PBE predicts that FePt2Ni9 [P4/mmm] (-1% uniaxial strain along [001]) has a lattice constant a of 3.635 Å, a lattice constant c of 10.73 Å, a density of 11.41 g/cm³, a mean distance to the nearest neighbour of 2.525 Å, a shortest distance from Ni to its first shell of neighbours of 2.482 Å and a longest distance from Ni to its first shell of neighbours of 2.602 Å. PBEsol gives La2RuAlO6 [P4/mmm] (at 1.5 GPa) a lattice constant a of 3.844 Å, a lattice constant c of 7.675 Å, a density of 7.349 g/cm³, a mean distance to the nearest neighbour of 2.052 Å, a shortest distance from Al to its first shell of neighbours of 1.837 Å and a longest distance from Al to its first shell of neighbours of 1.922 Å. PBE predicts that YScGaN3 [P3m1] has a lattice constant a of 3.268 Å, a lattice constant c of 7.778 Å, a density of 5.670 g/cm³ and a mean distance to the nearest neighbour of 2.265 Å. PBEsol gives InGaNSb [P3m1] a lattice constant a of 3.871 Å, a lattice constant c of 6.604 Å, a density of 6.208 g/cm³, a mean distance to the nearest neighbour of 2.183 Å, a shortest distance from N to its first shell of neighbours of 1.932 Å and a longest distance from N to its first shell of neighbours of 1.932 Å. PBE gives Hf3VCN3 [I4mm] (remark: doubtful) a lattice constant a of 4.487 Å, a lattice constant c of 8.993 Å, a density of 11.75 g/cm³, a mean distance to the nearest neighbour of 2.189 Å, a shortest distance from V to its first shell of neighbours of 2.075 Å and a longest distance from V to its first shell of neighbours of 2.438 Å. PBE gives cubic Rb2SiF6 a lattice constant a of 8.638 Å, a density of 3.225 g/cm³ and a mean distance to the nearest neighbour of 2.023 Å. Experiment gives Rb2SiF6 (Fm-3m) a = 8.45 Å (K2PtCl6 type) and a density of 3.34 g/cm³. r2SCAN predicts that MgIr2Si [Fm-3m] has a lattice constant a of 5.981 Å, a density of 13.56 g/cm³ and a mean distance to the nearest neighbour of 2.590 Å. PBEsol predicts that TaNi3 [Pmmn] (-3.6% uniaxial strain along [001]) has a lattice constant a of 4.240 Å, a lattice constant b of 5.111 Å, a lattice constant c of 4.331 Å, a density of 12.63 g/cm³, a mean distance to the nearest neighbour of 2.455 Å and a shortest distance from Ni to its first shell of neighbours of 2.442 Å. When TaNi3 (Pmmn) is measured, a = 4.25, b = 5.114, c = 4.542 Å (diffraction, on the paper's own axes). PBE gives Mn3Fe2Ni5 [P4/mmm] a lattice constant a of 2.976 Å, a lattice constant c of 13.62 Å, a density of 7.842 g/cm³, a mean distance to the nearest neighbour of 2.499 Å, a shortest distance from Ni to its first shell of neighbours of 2.453 Å and a longest distance from Ni to its first shell of neighbours of 2.976 Å. PBE predicts that Ga2Al2SiO8 [C2/m] (+0.8% biaxial strain in the (001) plane) has a lattice constant a of 12.23 Å, a lattice constant b of 2.943 Å, a lattice constant c of 9.257 Å, a density of 4.322 g/cm³, a mean distance to the nearest neighbour of 1.835 Å and a shortest distance from Al to its first shell of neighbours of 1.877 Å. PBE predicts that TiCoIrAl [Pmmm] (+2% biaxial strain in the (010) plane) has a lattice constant a of 3.365 Å, a lattice constant b of 3.960 Å, a lattice constant c of 4.158 Å, a density of 9.770 g/cm³, a mean distance to the nearest neighbour of 2.598 Å and a shortest distance from Al to its first shell of neighbours of 2.598 Å. PBE+D3(BJ) gives Sn2S3Se [P3m1] (-1% biaxial strain in the (0001) plane) a lattice constant a of 3.669 Å, a lattice constant c of 11.78 Å, a density of 4.986 g/cm³, a mean distance to the nearest neighbour of 2.599 Å, a shortest distance from S to its first shell of neighbours of 2.580 Å and a longest distance from S to its first shell of neighbours of 2.586 Å. PBE predicts that LuNi2B2C [I4/mmm] has a lattice constant a of 3.474 Å, a lattice constant c of 10.56 Å, a density of 8.496 g/cm³ and a mean distance to the nearest neighbour of 1.849 Å. Experimentally, it has a = 3.472 Å (298 K). PBE+D3(BJ) predicts that In2Ga2Se3Te [P3m1] has a lattice constant a of 3.970 Å, a lattice constant c of 16.37 Å, a density of 5.452 g/cm³ and a mean distance to the nearest neighbour of 2.605 Å. PBEsol predicts that Mg3P2 [P-3m1] (-0.5% biaxial strain in the (0001) plane) has a lattice constant a of 4.116 Å, a lattice constant c of 6.501 Å, a density of 2.348 g/cm³, a mean distance to the nearest neighbour of 2.570 Å, a shortest distance from P to its first shell of neighbours of 2.510 Å and a longest distance from P to its first shell of neighbours of 2.813 Å. In the lab, unstrained Mg3P2 (Ia-3) shows a density of 2.055 g/cm³. r2SCAN predicts that TlCl [Pm-3m] has a lattice constant a of 3.835 Å, a density of 7.059 g/cm³ and a mean distance to the nearest neighbour of 3.321 Å. In the lab, it shows a = 3.84 Å and a density of 7 g/cm³ (CsCl type (B2)).